At the DFT (r2SCAN) level, As2NiSrTa (space group I-4m2) shows a calculated electronic band gap of 0.0 eV.
At the rev-vdW-DF2 level, As2La2Ni2SiSn (space group P4mm) shows a calculated electronic band gap of 0.0 eV.
According to DD-r²SCANH, Ca2S4Si (space group P2_1/m) has a calculated electronic band gap of 4.2 eV.
At the r²SCAN-L level, FH11Y4 (space group Cm) (cell parameters taken from La4H11F) (remark: doubtful: a control may not isolate what it is meant to, or may not be quite as described) shows a calculated electronic band gap of 1.1 eV.
According to HSE06+D3(BJ), Hf2Te6Ti (space group C2/m) (-2% (100) biaxial strain) has a calculated electronic band gap of 0.0 eV.
At the hybrid DFT (HSE06) level, V5S8 (space group C2/m) (+1% biaxial strain in the (100) plane) shows a calculated electronic band gap of 0.8 eV.
According to hybrid DFT (HSE06), AlCuIrNb (space group F-43m) has a calculated electronic band gap of 0.6 eV.
At the DFT (r2SCAN) level, O6Pb2SnZr (space group Pm) (-0.75% (001) biaxial strain) shows a calculated electronic band gap of 3.0 eV.
At the hybrid DFT (HSE06) level, AlCl6Co (space group C2/c) shows a calculated electronic band gap of 3.4 eV.
At the hybrid DFT (HSE06) level, BaSrCd4O6 (space group C2/m) shows a calculated electronic band gap of 2.2 eV.
According to DFT (r2SCAN), NbP2 (space group C2/m) (-3% (010) biaxial strain) has a calculated electronic band gap of 0.0 eV.
According to DFT (PBEsol), AsBeNa (space group P6_3/mmc) (-1% (10-10) biaxial strain) has a calculated electronic band gap of 1.1 eV.
According to DFT (PBEsol), BaCoO2 (space group Cmme) (+1.5% (010) biaxial strain) has a calculated electronic band gap of 0.0 eV.
At the hybrid DFT (HSE06) level, Ag3InO8P2 (space group C2/m) (+3% (001) biaxial strain) shows a calculated electronic band gap of 2.9 eV.
According to PBE0, BiCoTi (space group F-43m) has a calculated electronic band gap of 2.0 eV.
At the hybrid DFT (HSE06) level, CoPdTi6 (space group Pm-3) shows a calculated electronic band gap of 0.0 eV.
According to DFT (LDA), MnN (space group I4/mmm) (+1% (001) biaxial strain) has a calculated electronic band gap of 0.0 eV.
According to DFT (r2SCAN), AsIn3PSb (space group Pm) (-1.2% uniaxial strain parallel to [100]) has a calculated electronic band gap of 0.0 eV.
According to DFT (r2SCAN), Fe5Mn2Pt3 (space group P2/m) (cell parameters taken from Mn2Fe5Ni3) (remark: doubtful) has a calculated electronic band gap of 0.0 eV.
According to SCAN, Ca2BiNbO6 (space group C2/m) has a calculated electronic band gap of 2.2 eV.
According to hybrid DFT (HSE06), Mg2HgCdSe4 (space group P3m1) has a calculated electronic band gap of 1.5 eV.
At the DFT (r2SCAN) level, PtSiTa (space group P-62m) shows a calculated electronic band gap of 0.0 eV.
Experimentally, ClLi6PS5 (F-43m) has a band gap of 3.88 eV (powder, UV-vis diffuse reflectance). According to DFT (PBEsol), argyrodite ClLi6PS5 has a calculated electronic band gap of 2.1 eV.
At the DFT (LDA) level, Al2Co3Zr (space group P4/mmm) shows a calculated electronic band gap of 0.0 eV.